TaWS2Se2 (P3m1, no. 156) by DFT-LDA => E_f -0.9 eV atom⁻¹
Pb2Zn2Se2TeS (P3m1) by optB88-vdW => hole eff. mass (directional harmonic avg.) 0.549 m_e
In4As3N (P-43m), on the lattice of In4P3N by DFT-LDA (remark: doubtful) => DOS within ~0.2 eV of EF 0.087 states/eV per atom
CoNiGe2 (P21, no. 4) by MACE-MPA-0 (machine-learned potential) => average volume per atom 13 Å^3/atom
beta-BiI, +3.6% (100) biaxial strain by HSE06@PBE => computed smallest direct gap 0.732 eV; vs measured: BiI (C2/m): band gap 0.12 eV (at 316 K, by angle-resolved photoemission, on a single crystal)
ZrTiPb2 (Pmma), +1% uniaxial strain along [100] by LAK => DOS within ~0.2 eV of EF 0.380 states/eV per atom
2H-SiGe by DFT (PBE) => energy relative to the I-4m2 phase -282.0 meV/atom
WGeTi (C2/m, no. 12) by r2SCAN meta-GGA => computed bandgap 0.0 eV
TaAg (Cmmm, no. 65) by SCAN => E_f 0.3 eV atom⁻¹
Nd2NiO4 (I4/mmm), -2% biaxial strain in the (110) plane by DFT (PBEsol) => computed bandgap 0.0 eV
cubic perovskite AgMgF3 (Pm-3m) by HSE06 hybrid DFT => computed bandgap 4.1 eV
tetragonal perovskite PbTiO3, under uniaxial strain of -1.5% in the [110] direction by DFT (PBE) => average volume per atom 14 Å^3/atom; vs measured: unstrained PbTiO3 (P4mm): volume 12.62 Å³/atom (298 K, diffraction)